When unstrained ZnGeN2 (Pna21) is measured, the volume is 11.40 Å³/atom (diffraction). PET-OMat-S (machine-learned potential) predicts that rhombohedral ZnGeN2 (space group R-3m, rhombohedral) ((0001)-plane biaxial strain: +1.2%) has a volume of 10.0 Å³/atom.

MACE-MPA-0 (machine-learned potential) predicts that TaNbRu2 (space group P4/mmm) has a shear modulus (Hill average) of 65.35 GPa, a Young's modulus (Hill average) of 177.0 GPa, an elastic constant C11 of 324.1 GPa, an elastic constant C12 of 121.7 GPa, an elastic constant C13 of 143.0 GPa and an elastic constant C33 of 360.4 GPa.